Calculated properties

[DFT-PBEsol] β-V2N [P-31m]: density = 6.296 g/cm³, mean distance to the nearest neighbour = 1.972 Å, lattice constant a = 4.853 Å, lattice constant c = 4.496 Å, mean distance from the V site to its 3 nearest neighbours = 1.972 Å [observed: density = 5.99 g/cm³ (specific gravity), a = 4.91, c = 4.55 Å (β, hexagonal, beta phase, range VN0.37 to VN0.493)]
[HSE06@PBE] LaBa2SbO6 [No. 148], [1-100], [11-20] shear strain component = +1.5% (remark: doubtful: the k-points may have missed a band edge, or a crossing of bands): calculated band gap = 5.92 eV
[DFT-PBEsol] ZnCd5S6 [No. 156], (0001)-plane biaxial strain: +1%, cell clamped out of plane: mean distance to the nearest neighbour = 2.485 Å, shortest distance from S to its first shell of neighbours = 2.333 Å, longest distance from S to its first shell of neighbours = 2.540 Å
[PET-OMat-S (machine-learned potential)] MnNi [No. 166]: volume = 10.7 Å³ per atom [observed: MnNi (P4/mmm): volume = 11.89 Å³/atom (diffraction)]
[SCAN] simple cubic Sb: volume = 29.3 Å³ per atom [observed: volume = 31.55 Å³/atom (diffraction)]
[EAM (force field)] AgCo3 [No. 47], biaxial ε_∥ = -3%, (001) plane: volume = 12.6 Å³ per atom
[DFT-r2SCAN] SnTiCa2O6 [No. 123] (remark: doubtful): hole mass (harmonic mean over directions) = 1.157 m_e
[SCAN] MoHfSe3Te [No. 156], biaxial ε_∥ = +3%, (0001) plane: calculated band gap = 0.00 eV